formula, symmetry, system, method, remark, result, measured
body-centered cubic Au, -, -, r2SCAN meta-GGA, -, V/N 17.7 Å³ per atom, Au (Fm-3m): volume = 16.96 Å³/atom (diffraction)
SnPtTe4, P2/m, -, LAK, -, density of states within about 0.2 eV of the Fermi energy 0.308 states/eV per atom, -
BaPd2Bi2, P4/mmm, -, revPBE, doubtful: it includes the strain energy of another functional's geometry, enthalpy of formation -0.49 eV atom⁻¹, -
InNbCGe, "R3m, No. 160", -, PET-MAD-S 1.6 (machine-learned potential), doubtful: it relaxed to a cell whose proportions differ from the given one's by over 8%, elastic constant C44 1.25 GPa; Poisson's ratio (Voigt–Reuss–Hill average) 0.469, -
rhombohedral BaTiO3, R3m, -, rigid-ion Morse (force field), doubtful, V/N 12.8 Å³ per atom, volume = 12.84 Å³/atom (diffraction)
intermetallic BaSrMg4Bi4, "P-3m1, No. 164", -, DFT (PBEsol), -, harmonic mean of the directional hole effective masses 0.081 m0, -
ordered PbS0.75Se0.25, "Pmmm, No. 47", -, PBEsol0, doubtful: it includes the strain energy of another functional's geometry, energy relative to the I4/mmm ordering -1.320 meV per atom, -
TaSi4C5, "P3m1, No. 156", -, SCAN, -, density of states within about 0.2 eV of the Fermi energy 0.247 states/eV per atom, -
MnP-type PdSi, Pnma, -0.75% biaxial strain in the (001) plane, PET-OMAD-S (machine-learned potential), -, V/N 14.4 Å³ per atom, unstrained PdSi (Pnma): volume = 14.65 Å³/atom (diffraction)
SrAgOF, "P4/nmm, No. 129", at 2 GPa, WC, -, V/N 14.9 Å³ per atom, -
intermetallic Al3Ag, "Pm-3m, No. 221", on the lattice of Pt3Ag, MACE-MPA-0 (machine-learned potential), -, modulus of rigidity (Hill average) 16.71 GPa; Hill Young's modulus EH 47.68 GPa; elastic constant C11 149.3 GPa; elastic constant C12 87.44 GPa; elastic constant C44 10.78 GPa; Poisson's ratio (Voigt–Reuss–Hill average) 0.426, -
half-Heusler TiCoSb, F-43m, "-3% biaxial strain in the (111) plane, other dimensions held", LAK, -, calculated minimum direct band gap 2.039 eV, -
scandium indium aluminum nitride Sc4In2AlN7, "R3m, No. 160", +1.5% uniaxial strain along [0001], DFT (PBE), -, mean transverse strain ε_trans -0.257 %, -
intermetallic Ti2RuAl, "P4/mmm, No. 123", -, MACE-MPA-0 (machine-learned potential), -, modulus of rigidity (Hill average) 53.10 GPa; Hill Young's modulus EH 144.4 GPa; elastic constant C11 270.2 GPa; elastic constant C12 107.1 GPa; elastic constant C13 156.4 GPa; elastic constant C33 180.7 GPa, -
intermetallic LaHg2, "P6/mmm, No. 191", -3% biaxial strain in the (0001) plane, r2SCAN meta-GGA, -, density of states within about 0.2 eV of the Fermi energy 0.715 states/eV per atom; average vF 4.612 10⁵ m/s; direction-averaged in-plane stress σip (positive for tension) -3.834 GPa, -
thallium aluminum antimonide TlAlSb2, "P-4m2, No. 115", +4.5% shear strain between [100] and [001], DFT (PBEsol), -, mean NN distance 2.720 Å; minimum distance from Tl to its nearest neighbors 2.837 Å; longest center-to-vertex distance in the Tl coordination polyhedron 2.874 Å, -
tungsten ruthenium phosphide W3Ru3P2, "Pm, No. 6", -, DFT-LDA, -, calculated bandgap energy 0.00 eV, -
ordered In0.75Al0.25As, "Amm2, No. 38", on the lattice of In3AlSb4, PBE+D3(BJ), -, calculated bandgap energy 0.00 eV, -
intermetallic Fe2PtNi, "I4/mmm, No. 139", -, DFT (PBEsol), -, enthalpy of formation -0.14 eV atom⁻¹, -
intermetallic Li2AuGa, "F-43m, No. 216", -, DFT-LDA, -, density of states within about 0.2 eV of the Fermi energy 0.285 states/eV per atom; average vF 10.60 10⁵ m/s, -
face-centered cubic Ni, -, -, DFT-LDA, -, elastic constant C12 207.6 GPa; elastic constant C44 159.4 GPa; largest local magnetic moment (spin contribution) 0.602 μ_B; Poisson's ratio (Voigt–Reuss–Hill average) 0.302; polycrystalline longitudinal sound velocity 6.511 km s⁻¹; polycrystalline transverse sound velocity 3.465 km s⁻¹, "C12 = 155 GPa (single crystal, mean of published measurements), C44 = 118 GPa (fcc, single crystal, 298 K), ordered moment = 0.6 μB (for Ni, reduced to saturation at 0 K), Poisson's ratio = 0.32 (fcc, polycrystal), longitudinal speed of sound = 5810 m/s (fcc, 293 K), transverse speed of sound = 3000 m/s (298 K)"
lead ruthenium niobium oxide Pb2RuNbO6, "P4/mmm, No. 123", -, PW91, -, density of states within about 0.2 eV of the Fermi energy 0.275 states/eV per atom; spin polarization near EF -52.49 %; largest local magnetic moment (spin contribution) 0.816 μ_B, -
Bi3AsO7, "P-1, No. 2", -, DFT (PBE), -, enthalpy of formation -1.23 eV atom⁻¹, -
copper zinc sulfide CuZnS2, "P3m1, No. 156", +2% biaxial strain in the (0001) plane, DFT (PBEsol), -, V/N 18.4 Å³ per atom, -
vanadium tantalum oxide VTaO4, "P-4m2, No. 115", at 2.5 GPa, DFT (PBEsol), -, largest local magnetic moment (spin contribution) 1.831 μ_B, -
ordered Sn0.5Ge0.5O2, "Pmn2_1, No. 31", +1% biaxial strain in the (010) plane, rigid-ion Morse (force field), -, V/N 10.8 Å³ per atom, -
Ga6AsN5, "P31m, No. 157", +0.8% biaxial strain in the (0001) plane, HSE06@PBE, -, calculated bandgap energy 1.73 eV, -
L12 Pd3Au, -, -2% biaxial strain in the (110) plane, DFT (PBEsol), without LO-TO splitting, ω_max(Γ) 225 cm-1, -
Bi2Te2S, "R-3m, No. 166", +1.2% biaxial strain in the (0001) plane, PBEsol+D3(BJ), -, softest optical mode frequency at q = 0 (negative if unstable) 46.01 cm-1, -
Cs2SnCdBr3Cl3, "Pmmm, No. 47", -, MACE-MPA-0 (machine-learned potential), -, modulus of rigidity (Hill average) 11.33 GPa; Hill Young's modulus EH 29.02 GPa, -
Mg2HgZnS4, Cm, -, DFT (PBEsol), -, ρ 4.457 g cm⁻³; mean NN distance 2.390 Å; length of lattice vector a 25.33 Å; unit-cell parameter b 3.765 Å; c 6.926 Å; β angle of the conventional unit cell 92.17 deg, -
molybdenum phosphide MoP, "I4_1md, No. 109", -, DFT-LDA, -, V/N 14.0 Å³ per atom, MoP (P-6m2): volume = 14.35 Å³/atom (diffraction)